Calculated properties

According to r2SCAN, lutetium platinum cadmium antimonide (LuPt₂CdSb₂) [No. 115] has a D_calc of 11.30 g/cc, a cohesive energy per atom of 4.48 eV/atom and a density of states at the Fermi level of 0.318 per eV per atom.
According to r2SCAN, BaZnOS [Cmcm] has a frequency of the highest optical mode at q = 0 neglecting LO–TO splitting of 608 cm-1, a Raman shift of the strongest line from 120 to 400 cm⁻¹ of 190 cm-1, a Raman scattering efficiency of the strongest peak in the 120–400 cm⁻¹ range of 97.4 10⁻⁹ per cm and steradian, a total Raman scattering efficiency in the 120–400 cm⁻¹ range (excluding LO modes) of 226.7 10⁻⁹ per cm and steradian and an area of the dominant Raman band in the 120–400 cm⁻¹ window normalised to the whole-spectrum area of 42 %.
At the r2SCAN level, nickel cadmium sulfide (Ni₃Cd₂S₂) [No. 166] shows a D_calc of 6.85 g/cc, a cohesive energy per atom of 3.55 eV/atom and a density of states at the Fermi level of 0.384 per eV per atom.
At the r2SCAN+rVV10 level, calcium zinc fluoride (CaZnF₄) [No. 15] shows an atomic volume of 12 Å³ per atom. In the lab, CaZnF4 (I41/a) shows a volume of 13.00 Å³/atom (diffraction).
According to LDA against the same mixture, BaCu₂Sn₂ intermetallic [No. 12] (compare: mixture) has a ΔE_LDA vs. competing-phase mixture of 10 meV/atom.
At the r2SCAN, from the optical spectrum level, yttrium rhodium carbide (YRh₃C) [No. 221] shows an intraband plasma energy ħω_p of 1.97 eV.
According to PBEsol, sodium ruthenium arsenide (NaRuAs) [No. 129] has a resistivity ρ at 300 K of 23 μΩ-cm.
At the r2SCAN+rVV10 level, titanium copper antimonide (TiCuSb) [No. 63] shows a magnetization M of 0.0 μB/atom.